First-principles data

1. monoclinic Co$_3$Ni$_2$Ga(0 0 1) slab (space group C2/m), slab: large: RPBE O adsorption energy (RPBE) 0.48 eV
2. tetragonal AgPH$_2$S (space group P4$_1$): DFT (r2SCAN) total magnetic moment per atom 0.00 μ_B/atom
3. chalcopyrite BeSiAs$_2$: hybrid DFT (HSE06) calculated energy band gap 1.65 eV
4. orthorhombic Zr$_3$CuN (space group Cmcm): hybrid DFT (HSE06) calculated energy band gap 0.00 eV
5. orthorhombic GdBO$_3$ (space group Pnma): DFT (r2SCAN) lowest zone-centre optical mode frequency 25 cm-1
6. CaAl4O7 (space group C2/c), (100) surface: DFT (r2SCAN) valence band maximum below the vacuum level 7.29 eV
7. Cd3Sn2TeI4Br4 (space group P-3m1): r2SCAN+rVV10 volume per atom 33.1 Å3/atom
8. Zn9GeF20 (space group C2/m): derived from HSE06, and from the study of self-trapping (r2SCAN, with the carrier's self-interaction removed), with any spin-orbit correction calculated band gap (including any spin-orbit correction) minus the self-trapped hole level depth 1.35 eV
9. L10 PdAu(1 0 0) slab: DFT (r2SCAN) work function 5.05 eV
10. monoclinic Co$_3$Rh$_2$Pd$_4$ (space group C2/m): DFT (r2SCAN) total magnetic moment per atom 1.10 μ_B/atom
11. tetragonal TaWS (space group P4/nmm): DFT (r2SCAN) volume per atom 17.1 Å3/atom
12. La2Cu3O6 (space group Cmmm): r2SCAN+U+rVV10 calculated energy band gap 0.00 eV
13. rhombohedral YScS$_3$(0001) slab (space group R3c): DFT (r2SCAN) surface formation energy 0.56 J m-2
14. trigonal Lu$_2$YC (space group P$\bar{3}$m1): r2SCAN+D4 shear modulus G 39 GPa, tensile modulus 97 GPa
15. cubic Ta$_{26}$C$_{27}$ (space group Fm$\bar{3}$m): DFT (r2SCAN) density 13.98 g/cm^3, signed distance to the hull of all other phases (positive above) 36 meV per atom, E$_{coh}$ per atom 8.42 eV atom⁻¹, electronic DOS g(E$_F$) 0.24 per eV per atom
16. CF-type CaAl$_2$O$_4$: r2SCAN+rVV10 density 4.02 g/cm^3, signed distance to the hull of all other phases (positive above) 21 meV per atom, E$_{coh}$ per atom 6.38 eV atom⁻¹; vs measured: CaAl2O4 (orthorhombic): density = 2.98 g/cm³ (single crystal)
17. monoclinic ZnSnF$_4$ (space group C2/c): DFT (r2SCAN) donor level depth E$_C$ − E$_D$ (hydrogenic model) 35.0 meV, donor Bohr radius 9.8 angstrom, static dielectric constant for point-charge screening 21.9
18. CuTaO3 (space group R-3c): DFT (r2SCAN) density 8.83 g/cm^3, signed distance to the hull of all other phases (positive above) 84 meV per atom, E$_{coh}$ per atom 6.31 eV atom⁻¹
19. orthorhombic MnCo$_5$Ga$_6$ (space group Immm): DFT (r2SCAN) E$_f$ -0.17 eV atom⁻¹
20. cubic TlRu$_2$O$_6$ (space group Fd$\bar{3}$m): DFT (r2SCAN) density 6.62 g/cm^3, E$_{coh}$ per atom 4.48 eV atom⁻¹, electronic DOS g(E$_F$) 0.48 per eV per atom
21. CdSb2O6 (space group Pnma): hybrid DFT (HSE06) calculated energy band gap 3.07 eV; vs measured: CdSb2O6 (P-31m): band gap = 3.48 eV (powder, diffuse reflectance)
22. trigonal HfGe$_2$O$_6$ (space group P$\bar{3}$1m): PBEsol, of the electrons alone, at long wavelengths index of refraction (n) 2.129, optical anisotropy Δn 0.014
23. trigonal Ta$_2$HgC (space group P$\bar{3}$m1): DFT-PBEsol shear modulus G 88 GPa, tensile modulus 230 GPa
24. trigonal La$_{18}$InSn$_4$VO$_{36}$ (space group P3): DFT (r2SCAN) density 5.94 g/cm^3, signed distance to the hull of all other phases (positive above) 123 meV per atom, E$_{coh}$ per atom 6.38 eV atom⁻¹